Calculated properties

* Al$_{2}$AsP [R3m]: MACE-MPA-0 (machine-learned potential) V/N 21.9 Å³/atom
* Ba$_{2}$ClP [R-3m], +3% uniaxial strain along [1-100]: DFT (PBE) V/N 37.3 Å³/atom [expt.: unstrained Ba2ClP (R-3m): volume 35.15 Å³/atom (diffraction)]
* hexagonal gallium nitride, +1% uniaxial strain along [11-20]: GFN1-xTB (tight binding) V/N 13.0 Å³/atom [expt.: unstrained GaN (P63mc): volume 11.52 Å³/atom (diffraction)]
* BiGa$_{2}$InO$_{6}$ [R-3], R-3 order with 0% unlike pairs: SevenNet-l3i5 (machine-learned potential) V/N 13.2 Å³/atom
* L10 CoPd, spins alternating (110) planes: DFT (PBE) V/N 13.3 Å³/atom
* As$_{4}$In$_{5}$P [I-4m2], -1.5% uniaxial strain along [110]: DFT-LDA V/N 27.0 Å³/atom
* As$_{2}$Te$_{3}$Y$_{4}$ [P-6m2]: r2SCAN meta-GGA V/N 31.8 Å³/atom
* Fe$_{2}$GaInO$_{6}$ [P-3m1], +1.5% biaxial strain in the (10-10) plane: MACE-MPA-0 (machine-learned potential) V/N 11.9 Å³/atom
* AlN$_{3}$Sc$_{2}$ [I4/mmm]: SevenNet-l3i5 (machine-learned potential) V/N 10.7 Å³/atom
* rutile NbO2 [P42/mnm], at 4 GPa: r2SCAN meta-GGA V/N 11.6 Å³/atom [expt.: NbO2 (I41/a) at ambient pressure: volume 11.69 Å³/atom (diffraction)]
* IrOTe [P3m1]: r2SCAN+rVV10 V/N 16.9 Å³/atom
* PtNiGe2 [Pmc21]: DFT (PBE) V/N 15.3 Å³/atom
* BaBiNaO$_{6}$Ti [F-43m], at 12 GPa: PBE+U V/N 12.7 Å³/atom
* AlB2N3 [Amm2]: PBE+D3(BJ) V/N 10.9 Å³/atom
* Bi$_{3}$GeScTe$_{7}$ [P3m1]: r2SCAN+rVV10 V/N 32.6 Å³/atom
* hcp copper [P6$_{3}$/mmc]: DFT (PBEsol) V/N 11.4 Å³/atom [expt.: Cu (Fm-3m): volume 11.60 Å³/atom (diffraction)]
* Ruddlesden–Popper Ba$_{3}$O$_{7}$Zr$_{2}$: SevenNet-l3i5 (machine-learned potential) V/N 16.7 Å³/atom
* RhRu$_{3}$ [P-6m2]: DFT (PBEsol) V/N 13.3 Å³/atom
* CuInPd$_{2}$ [P-6m2]: DFT (PBEsol) V/N 17.4 Å³/atom
* LAO (LaAlO$_{3}$) [Imma]: MACE-MPA-0+D3(BJ) (machine-learned potential) V/N 10.9 Å³/atom [expt.: LaAlO3 (Pm-3m): volume 11.11 Å³/atom (diffraction)]
* ordered In$_{0.5}$Ga$_{0.25}$Al$_{0.25}$N [Cm], +1% strain applied along the [100] axis: DFT (PBE) V/N 13.5 Å³/atom
* TiTaNb2N4 [P3m1]: DFT (PBEsol) V/N 10.2 Å³/atom
* Fe$_{2}$Ni$_{3}$Pt$_{3}$ [P-4m2], -2% biaxial strain in the (001) plane: PET-OMat-S (machine-learned potential) V/N 12.5 Å³/atom
* Cd$_{2}$SeTe$_{4}$Zn$_{3}$ [R3m], -1.6% uniaxial strain along [1-100]: DFT (PBEsol) V/N 29.0 Å³/atom